DFT results

We ran DFT (r2SCAN) on Ba2HfN5Re (Imma) (remark: the magnetic order is undecided) and found that its largest atomic moment is 0.20 μB, its magnetisation is 0.00 T, its size of the spin polarisation at Fermi level is 0.00 % and its lead of parallel spins over the best other order is -1 meV per magnetic atom.
We ran DFT (r2SCAN) on CuAl3O6 (R3) and found that its largest atomic moment is 1.03 μB, its magnetisation is 0.27 T and its lead of parallel spins over the best other order is 3 meV per magnetic atom.
When Ca3NbO5 (P2_1/c) is calculated with DFT (r2SCAN), the largest atomic moment is 0.40 μB and the magnetisation is 0.10 T.
We ran DFT (r2SCAN) on Cr2ZnGe (I4/mcm) and found that its largest atomic moment is 3.23 μB, its magnetisation is 0.00 T, its size of the spin polarisation at Fermi level is 0.00 % and its lead of parallel spins over the best other order is -337 meV per magnetic atom.
We ran hybrid DFT (HSE06) on BaNa2O11P2Tc2 (R32) and found that its largest atomic moment is 1.37 μB, its magnetisation is 0.00 T and its lead of parallel spins over the best other order is -335.1 meV per magnetic atom.
We ran DFT (r2SCAN) on Ge2Mn2Sm (I4/mmm) (remark: 4f moments left out) and found that its largest atomic moment is 3.59 μB, its magnetisation is 0.00 T, its size of the spin polarisation at Fermi level is 0.00 % and its lead of parallel spins over the best other order is -67 meV per magnetic atom. Experimentally, Ge2Mn2Sm (I4/mmm) has a saturation moment per atom of 0.68 μB (powder, 1.5 K, magnetisation to 7 T).
We ran DFT (r2SCAN) on LaLiO6Tc2 (R3) and found that its largest atomic moment is 1.48 μB, its magnetisation is 0.00 T and its lead of parallel spins over the best other order is -290.6 meV per magnetic atom.
When CuLa2O6Ti (P2/c) is calculated with hybrid DFT (HSE06), the largest atomic moment is 0.66 μB, the magnetisation is 0.00 T and the lead of parallel spins over the best other order is -178 meV per magnetic atom.
We ran hybrid DFT (HSE06) on Y2Tc2O7 (Fd-3m) and found that its largest atomic moment is 1.75 μB, its magnetisation is 0.00 T and its lead of parallel spins over the best other order is -32 meV per magnetic atom.
When S5SiTi2 (P-1) is calculated with r2SCAN+rVV10 (remark: the magnetic order is undecided), the largest atomic moment is 0.51 μB, the magnetisation is 0.04 T and the size of the spin polarisation at Fermi level is 31 %.
When FeIr (Pm-3m) is calculated with DFT (r2SCAN), the largest atomic moment is 3.35 μB, the magnetisation is 0.00 T, the size of the spin polarisation at Fermi level is 0.00 % and the lead of parallel spins over the best other order is -137.8 meV per magnetic atom.
When CoMnN2Sr (P1) is calculated with DFT (r2SCAN), the largest atomic moment is 2.57 μB, the magnetisation is 0.29 T and the size of the spin polarisation at Fermi level is 40 %.
When CoFe6Rh5 (Immm) is calculated with DFT (r2SCAN), the largest atomic moment is 3.38 μB, the magnetisation is 1.99 T, the size of the spin polarisation at Fermi level is 77 % and the lead of parallel spins over the best other order is 93 meV per magnetic atom.
We ran r2SCAN+rVV10 on TaFe2As3 (Pmn21) and found that its largest atomic moment is 2.60 μB, its magnetisation is 0.10 T, its size of the spin polarisation at Fermi level is 0.00 % and its lead of parallel spins over the best other order is -113 meV per magnetic atom.
When NiO5SiTi (Pnma) is calculated with r2SCAN+U, the largest atomic moment is 1.70 μB, the magnetisation is 0.00 T and the lead of parallel spins over the best other order is -2 meV per magnetic atom.
When CoPd5Se4 (I222) is calculated with DFT (r2SCAN) (remark: the magnetic order is undecided), the largest atomic moment is 1.41 μB, the magnetisation is 0.00 T, the size of the spin polarisation at Fermi level is 0.00 % and the lead of parallel spins over the best other order is -4 meV per magnetic atom.
We ran r2SCAN+rVV10 on CuNiS4Y (Cm) and found that its largest atomic moment is 1.26 μB, its magnetisation is 0.00 T, its size of the spin polarisation at Fermi level is 97 % and its lead of parallel spins over the best other order is -22 meV per magnetic atom.
We ran hybrid DFT (HSE06) on K2O11P2Ru2 (R32) and found that its largest atomic moment is 1.31 μB and its magnetisation is 0.00 T.
When P5Ti2V3 (Cmcm) is calculated with r2SCAN+rVV10, the largest atomic moment is 1.18 μB, the magnetisation is 0.00 T and the size of the spin polarisation at Fermi level is 0.00 %.
We ran r2SCAN+U+rVV10 on CoF6Sb (P-1) and found that its largest atomic moment is 2.65 μB, its magnetisation is 0.00 T and its lead of parallel spins over the best other order is -14 meV per magnetic atom.
When O5RuY2 (C2/c) is calculated with DFT (r2SCAN), the largest atomic moment is 1.08 μB, the magnetisation is 0.00 T and the lead of parallel spins over the best other order is -27 meV per magnetic atom.
When Ba2F7Mn (C2/c) is calculated with r2SCAN+U, the largest atomic moment is 3.22 μB, the magnetisation is 0.00 T and the lead of parallel spins over the best other order is -2 meV per magnetic atom.
We ran DFT (r2SCAN) on CoMn3Sc2 (C2/m) and found that its largest atomic moment is 3.31 μB, its magnetisation is 0.30 T, its size of the spin polarisation at Fermi level is 4 % and its lead of parallel spins over the best other order is -106 meV per magnetic atom.
We ran DFT (r2SCAN) on O6PdSb2 (P-31m) and found that its largest atomic moment is 1.37 μB, its magnetisation is 0.00 T and its lead of parallel spins over the best other order is -36 meV per magnetic atom.
We ran DFT (r2SCAN) on Mg3Fe2CuGe3 (P4/nmm) (remark: the magnetic order is undecided) and found that its largest atomic moment is 2.72 μB, its magnetisation is 0.40 T, its size of the spin polarisation at Fermi level is 9 % and its lead of parallel spins over the best other order is 1.9 meV per magnetic atom.
We ran r2SCAN+U on LiNiO4Ru (Imma) and found that its largest atomic moment is 1.55 μB, its magnetisation is 0.16 T, its size of the spin polarisation at Fermi level is 100 % and its lead of parallel spins over the best other order is -116 meV per magnetic atom.
We ran r2SCAN+U on FeO4Sb (P2_1/c) and found that its largest atomic moment is 4.03 μB, its magnetisation is 0.00 T and its lead of parallel spins over the best other order is -80 meV per magnetic atom.
When BMn3Si (Pm-3m) is calculated with DFT (r2SCAN), the largest atomic moment is 3.00 μB, the magnetisation is 1.75 T, the size of the spin polarisation at Fermi level is 13 % and the lead of parallel spins over the best other order is 52 meV per magnetic atom.
When NaO6Si2Ti pyroxene (C2/c) is calculated with DFT (r2SCAN) (remark: the magnetic order is undecided), the largest atomic moment is 0.69 μB, the magnetisation is 0.11 T and the lead of parallel spins over the best other order is 0.0 meV per magnetic atom.
When Mg3NbFeCo (F-43m) is calculated with DFT (r2SCAN), the largest atomic moment is 2.62 μB, the magnetisation is 0.11 T, the size of the spin polarisation at Fermi level is 9 % and the lead of parallel spins over the best other order is -47 meV per magnetic atom.
We ran DFT (r2SCAN) on Au4Pd2V5 (I4/mmm) and found that its largest atomic moment is 1.73 μB, its magnetisation is 0.06 T, its size of the spin polarisation at Fermi level is 25 % and its lead of parallel spins over the best other order is -45 meV per magnetic atom.
When AcLi2O6V2 (Pmma) is calculated with DFT (r2SCAN), the largest atomic moment is 1.14 μB, the magnetisation is 0.00 T and the lead of parallel spins over the best other order is -28 meV per magnetic atom.